Calculated properties

* ordered Ga0.75In0.25N (C2/m, No. 12): GGA-PBE ρ 7.219 g/cm^3, avg. NN distance r_NN 2.106 angstrom, unit-cell edge length a 10.29 angstrom, cell length b 3.071 angstrom, unit-cell edge length c 5.596 angstrom, ∠(a, c) of the conventional cell 98.55 °
* Na2TaNbO6 (R3, No. 146): SevenNet-0 (machine-learned potential) (remark: without LO-TO splitting) highest phonon wavenumber at q = 0 (without LO–TO splitting) 899 cm-1
* In2VCS (P-6m2, No. 187): r²SCAN density of states N(E) averaged over approximately E_F ± 0.2 eV 0.367 states/eV per atom, spin polarisation near the Fermi level 50.11 %, largest single-site spin moment (m_max) 1.237 Bohr magnetons
* B2 MgAu (Pm-3m, No. 221): GGA-PBEsol V/N 17.2 A^3/atom; vs observed: volume = 17.31 Å³/atom (diffraction)
* ordered PbSe0.5Te0.5 (R-3m, No. 166): GGA-PBE theoretical lowest direct band-gap energy E_dir 0.726 eV; vs observed: PbSe0.5Te0.5 (alloy, Fm-3m): band gap = 0.3 eV (300 K, optical gap)
* SnSi6C7 (R3m), +3% biaxial strain in the (0001) plane, other dimensions held: GFN1-xTB (tight binding) hole effective mass (harmonic mean over directions) 1.079 m_0
* WSSe (P-6m2, No. 187), biaxially strained by -2% in the (0001) plane: SCAN average electron effective mass 0.41 m_0
* MgHgSe2 (P3m1): mBJ theoretical bandgap energy 1.12 eV
* Rb3ErV2O8 (P-3m1, No. 164): PBE+U V/N 18.2 A^3/atom
* alpha-MoSi2, (110) in-plane biaxial strain of +2%, no out-of-plane cell relaxation: optB86b-vdW theoretical bandgap energy 0.00 eV
* ScVCl8 (P2, No. 3): PBE+D3(BJ) V/N 24.9 A^3/atom
* HfZr2O6 (P-3m1, No. 164), pressurized to 8 GPa: GGA-PBE unit-cell edge length a 3.574 angstrom, unit-cell edge length c 8.758 angstrom, ρ 7.830 g/cm^3, avg. NN distance r_NN 2.185 angstrom, shortest center-to-vertex distance in the Zr coordination polyhedron 2.190 angstrom, longest Zr–neighbour distance in the first coordination sphere 2.197 angstrom
* C3Sn (R3m, No. 160): GGA-PBEsol (remark: doubtful: it includes the strain energy of another functional's geometry) E_form 1.50 eV atom⁻¹
* pyrochlore Y2Hf2O7, biaxially strained by -3% in the (001) plane: GGA-PBEsol total energy per atom referenced to zero strain 27.94 meV/atom, direction-averaged in-plane stress σ_ip (positive for tension) -11.88 GPa
* H12CrP4Cl2I (C2/m, No. 12): GGA-PBEsol E_form -0.26 eV atom⁻¹
* CsAu3S2 (P-3m1, No. 164): GGA-PBEsol unit-cell edge length a 6.111 angstrom, unit-cell edge length c 5.293 angstrom, ρ 7.642 g/cm^3, avg. NN distance r_NN 2.551 angstrom; vs observed: a = 6.192 Å (single crystal, single-crystal diffraction)
* Mg3GeO4 (Cm): rev-vdW-DF2 average electron effective mass 0.46 m_0
* ordered ZnS0.4Te0.6 (R3m, No. 160), uniaxial strain ε = -2.25% along [1-100]: PET-OMAD-S (machine-learned potential) total energy per atom referenced to zero strain 2.722 meV/atom, axial stress under uniaxial loading (tensile positive) -1.596 GPa
* Ge2Sb2S2Te3 (Cm, No. 8), pressurized to 6 GPa: GGA-PBE V/N 25.5 A^3/atom
* CdCoO2 (R-3m), -2.4% biaxial strain in the (11-20) plane: GGA-PBEsol unit-cell edge length c 15.71 angstrom, ρ 7.776 g/cm^3, avg. NN distance r_NN 2.109 angstrom, shortest center-to-vertex distance in the O coordination polyhedron 2.048 angstrom, longest O–neighbour distance in the first coordination sphere 2.340 angstrom, lattice strain Δd/d_0 of the (11-20) planes 4.391 %
* BaSr2Ti3O9 (P-3m1, No. 164), (0001) in-plane biaxial strain of +2.25%, no out-of-plane cell relaxation: GGA-PBEsol theoretical bandgap energy 1.64 eV
* alpha-ZnSO4, uniaxial strain ε = +1.6% along [010]: GGA-PBEsol V/N 11.5 A^3/atom; vs observed: unstrained ZnSO4 (Pnma): volume = 11.55 Å³/atom (diffraction)
* cubic NbC, biaxially strained by -1.5% in the (111) plane: GGA-PBE V/N 11.0 A^3/atom; vs observed: unstrained NbC (Fm-3m): volume = 11.16 Å³/atom (diffraction)
* SiC7 (P-43m, No. 215), biaxially strained by +0.8% in the (001) plane: GGA-PBE total energy per atom referenced to zero strain 2.133 meV/atom, direction-averaged in-plane stress σ_ip (positive for tension) 6.160 GPa
* Ba2TiMnO6 (P4/mmm, No. 123): GGA-PBE (remark: not the ground state; doubtful: it includes the strain energy of another functional's geometry) E_form -2.57 eV atom⁻¹
* Sc3TaO7 (C222_1, No. 20), biaxially strained by +2% in the (001) plane: MACE-MPA-0 (machine-learned potential) total energy per atom referenced to zero strain 7.449 meV/atom, direction-averaged in-plane stress σ_ip (positive for tension) 4.854 GPa
* Ag6GaBi (Pmm2), -1.5% biaxial strain in the (001) plane: GGA-PBE V/N 19.6 A^3/atom
* VTaC2 (R-3m, No. 166): GGA-PBEsol V/N 9.9 A^3/atom
* hexagonal Ni2In (P6_3/mmc, No. 194): r²SCAN unit-cell edge length a 4.268 angstrom, unit-cell edge length c 5.190 angstrom, ρ 9.418 g/cm^3, avg. NN distance r_NN 2.508 angstrom, shortest center-to-vertex distance in the Ni coordination polyhedron 2.464 angstrom, longest Ni–neighbour distance in the first coordination sphere 2.785 angstrom; vs observed: a = 4.179, c = 5.131 Å (ε, NiAs (B8) type, 33.3 at.% In)
* Hf2ZrGeO8 (P2/m), -1% biaxial strain in the (001) plane: GGA-PBEsol V/N 11.6 A^3/atom
* TaSnS2Se2 (P-6m2, No. 187): WC density of states N(E) averaged over approximately E_F ± 0.2 eV 0.422 states/eV per atom
* tetragonal HfO2, biaxially strained by +4.5% in the (001) plane: rev-vdW-DF2 total energy per atom referenced to zero strain 77.78 meV/atom, direction-averaged in-plane stress σ_ip (positive for tension) 23.49 GPa